Calculated properties

CaLaZn4 in Imm2 by HISS -> computed band gap 0.0 eV
MgZnSeTe in R3m by PBEsol+D3(BJ) -> computed band gap 1.7 eV
chalcopyrite zinc tin phosphide in I-42d by DFT-LDA -> computed band gap 0.8 eV [lab value: band gap = 1.6 eV (chalcopyrite)]
TaP2 in P6/mmm by rev-vdW-DF2 -> computed band gap 0.0 eV